Computed values

As measured, unstrained CsAu3Se2 (P-3m1) has a volume of 29.64 Å³/atom (diffraction). r2SCAN predicts that trigonal CsAu3Se2 (P-3m1, no. 164) (-1.5% biaxial strain in the (10-10) plane) has an atomic volume of 31 Å³ per atom.
As measured, SnO2 (P42/mnm) has a volume of 11.92 Å³/atom (diffraction). LDA gives rutile SnO2 (P4_2/mnm, no. 136) an atomic volume of 12 Å³ per atom.
Experiment gives unstrained GaN (P63mc) a volume of 11.52 Å³/atom (diffraction). Stillinger-Weber (force field) predicts that hexagonal GaN (-0.5% uniaxial strain along [11-20]) has an atomic volume of 11 Å³ per atom.
PBEsol gives TiVO4 (Pc) an atomic volume of 10 Å³ per atom.
r2SCAN predicts that B32 LiCd has an atomic volume of 19 Å³ per atom.
PET-OMAD-S (machine-learned potential) predicts that monoclinic Mg4HfSiO8 (C2/m, no. 12) (+1% uniaxial strain along [010]) has an atomic volume of 11 Å³ per atom.
In the lab, TiFe2 (P63/mmc) shows a volume of 13.00 Å³/atom (diffraction). EAM (force field) gives C14 Laves phase TiFe2 (P6_3/mmc, no. 194) an atomic volume of 13 Å³ per atom.
In the lab, unstrained C (Fd-3m) shows a volume of 5.67 Å³/atom (293 K, diffraction). SCC-DFTB (tight binding) predicts that cubic diamond (C) (+1.2% biaxial strain in the (001) plane) has an atomic volume of 6 Å³ per atom.
PET-OMAD-S (machine-learned potential) predicts that rhombohedral SbBN2 (R3m, no. 160) (-1.6% biaxial strain in the (0001) plane) has an atomic volume of 10 Å³ per atom.
SevenNet-l3i5 (machine-learned potential) predicts that Be5Fe2Al4 (C2/m) has an atomic volume of 11 Å³ per atom.
PBEsol predicts that tetragonal Bi2ScAlO6 (P4/mmm, no. 123) (at 6 GPa) has an atomic volume of 11 Å³ per atom.
PBE+D3(BJ) predicts that MgHgI4 (P-4m2) (+0.75% biaxial strain in the (001) plane) has an atomic volume of 40 Å³ per atom.